Calculated properties

[r²SCAN] C₂SnTa₃(0001) slab (#194) (remark: on the Ta side of (0001), with the saddle 0.36 eV below the gas): dissociative adsorption barrier of gas-phase H₂O (r2SCAN) = 0.00 eV
[r²SCAN] Al₃Ga₄Ge₃N₁₃Zn₃ (#173): modulus of rigidity (G) = 110 GPa, tensile modulus = 277 GPa
[r²SCAN] Ru2B (P63/mmc): formation energy = -0.2 eV per atom
[r²SCAN] Al₂BeSi₃ThY (#186): formation energy = -0.5 eV per atom
[r²SCAN] Co2GeO6 (P42/mnm): energy by which FM order is favored over the best competing order = 10 meV per magnetic atom
[r²SCAN] Ge₃MoZr₄(100) slab (#140): WF = 3.8 eV
[HSE] AgGa₂LiO₄ (#7): calculated minimum direct band gap = 2.85 eV, calculated band-gap energy (incl. SOC) = 2.57 eV
[G₀W₀@r2SCAN] SmTaON2 (P212121) (remark: 4f levels left out): smallest direct quasiparticle gap from G0W0 on top of r2SCAN = 2.45 eV, offset of the smallest direct gap above the band gap in G0W0 starting from r2SCAN = 0.06 eV
[HSE] CuHg8Cd7O16 (C2/m): calculated Eg = 2.0 eV
[evGW0 from r2SCAN] S₃ScY (#161): evGW0 direct band gap = 3.98 eV
[HSE06+D3] GeS₂ (#72): formation energy = -0.4 eV per atom; vs observed: GeS2 (P21/c): formation enthalpy = -125 kJ/mol (at 298 K, by fluorine bomb calorimetry)
[r2SCAN+rVV10] NaTaN2 (Pmmn), (010) surface: surface energy = 0.9 J/m2